Simulation summary

| Crystal | Symmetry | System | Functional | Remark | Result | expt. |
|---|---|---|---|---|---|---|
| PtCoSi2 | Pmc21 | +1.2% uniaxial strain along [100] | LDA | - | volume 12.9 Å³ per atom | - |
| Al₃Ga₂In₃N₈ | P3m1 | -1.2% uniaxial strain along [11-20] | PBE | - | calculated band gap 0.45 eV | - |
| H₂SeO₄ | P2₁2₁2₁ | +1% uniaxial strain along [010] | rev-vdW-DF2 | - | volume 11.4 Å³ per atom | unstrained H2SeO4 (P212121): volume 11.54 Å³/atom (diffraction) |
| NbHfO₄ | P2₁ | on the lattice of HfTiO4 | PBEsol | - | mean distance to the nearest neighbour 2.021 Å; mean distance from the Nb site to its 7 nearest neighbours 2.066 Å | - |
| NbVC₂ | P-6m2 | on the lattice of TaNbC2 | LAK | - | calculated band gap 0.00 eV | - |
| BiPtRhNa | F-43m | - | PBE | - | density of states within about 0.2 eV of the Fermi level 0.876 states/eV per atom; mean Fermi velocity 2.707 10⁵ m/s | - |
| ordered Ta₀.₂₅Nb₀.₇₅P | Pm | - | PBE | - | volume 17.2 Å³ per atom | - |
| ZnSc₂Si | P4/mmm | at 6 GPa | PET-OMAD-S (machine-learned potential) | doubtful: it relaxed to a cell whose proportions differ from the given one's by over 8% | volume 16.4 Å³ per atom | - |